First-principles data

1. Sr2PtGe (Amm2, no. 38): rev-vdW-DF2 volume 29 Å³ per atom
2. rhodium metal (P63/mmc, no. 194): PET-OMat-S (machine-learned potential) volume 14 Å³ per atom [expt.: Rh (Fm-3m): volume 13.75 Å³/atom (diffraction)]
3. LaTaTe4 (Cmc21): r2SCAN volume 33 Å³ per atom
4. CsNa2SbSeS3 (Cm, no. 8): PET-OMAD-S+D3(BJ) (machine-learned potential) volume 27 Å³ per atom
5. Zn7P (Fm-3m, no. 225): PET-MAD-S 1.6 (machine-learned potential) volume 14 Å³ per atom
6. ZnAgCu (P3m1): HSE06 volume 15 Å³ per atom
7. Ag2ScInS4 (I-4, no. 82): HSE06 volume 25 Å³ per atom
8. Se2S (C2, no. 5), +0.5% biaxial strain in the (010) plane: r2SCAN+rVV10 (remark: doubtful: it relaxed to a cell whose proportions differ from the given one's by over 8%) volume 26 Å³ per atom
9. Cu2HgSnTe4 (I-42m), +0.75% biaxial strain in the (001) plane: r2SCAN0 volume 30 Å³ per atom
10. Al2Ga2SbAs3 (Pmm2, no. 25), +0.75% biaxial strain in the (001) plane: r2SCAN-L volume 25 Å³ per atom
11. molybdenum monoarsenide (P-6m2, no. 187): HSE06 volume 16 Å³ per atom
12. Ti2ZrNi (P4/mmm): PBEsol volume 16 Å³ per atom
13. mercury telluride (P42/mnm, no. 136), +1.5% biaxial strain in the (001) plane: r2SCAN+rVV10 volume 38 Å³ per atom [expt.: unstrained HgTe (F-43m): volume 34.01 Å³/atom (diffraction)]
14. Rh2Sn3Pb (Fmm2, no. 42): PET-MAD-S 1.6 (machine-learned potential) volume 20 Å³ per atom
15. AlB2N3 (P63mc, no. 186), at 12 GPa: PET-OMAD-S (machine-learned potential) volume 7 Å³ per atom
16. H6O2ICl (R3m, no. 160), -3% biaxial strain in the (0001) plane: HSE06+D3 volume 14 Å³ per atom
17. SrClBr (R-3m, no. 166), +1% biaxial strain in the (11-20) plane: PET-MAD-S 1.6 (machine-learned potential) volume 31 Å³ per atom
18. Pd4CuIn (P3m1, no. 156): PBEsol volume 15 Å³ per atom
19. W2Al2S3O5 (P1): AM05 volume 13 Å³ per atom
20. beta-Al2TiO5 (Cmcm), -2% uniaxial strain along [001]: PBEsol volume 10 Å³ per atom
21. ordered SrSe0.75S0.25 (Pm-3m, no. 221): OFR2 volume 29 Å³ per atom
22. ordered Ge0.4Sn0.6 (R3m, no. 160): optPBE-vdW volume 32 Å³ per atom
23. 2H-ScCuO2, -2% uniaxial strain along [0001]: r2SCAN volume 13 Å³ per atom [expt.: unstrained ScCuO2 (P63/mmc): volume 12.77 Å³/atom (100 K, diffraction)]
24. Al3NPAs (Imm2, no. 44), +1% uniaxial strain along [010]: PBEsol volume 17 Å³ per atom
25. K2Ag2TiS4 (C222, no. 21): HSE12s+SOC volume 26 Å³ per atom
26. Mg3HfZr2Ni6 (Immm, no. 71): HISS volume 15 Å³ per atom
27. Ca2Au3Ga (Pmm2, no. 25): r2SCAN volume 22 Å³ per atom
28. V4NiGaC2 (P-6m2, no. 187): MS1 volume 11 Å³ per atom
29. Na2PbHgCl6 (R3, no. 146): PBEsol volume 27 Å³ per atom
30. ordered W0.5Mo2.5Nb (I4/mmm, no. 139): r2SCAN volume 16 Å³ per atom
31. AlBNP (P3m1): r2SCAN volume 11 Å³ per atom
32. Ir2In2Al (C2/m, no. 12): N12 volume 17 Å³ per atom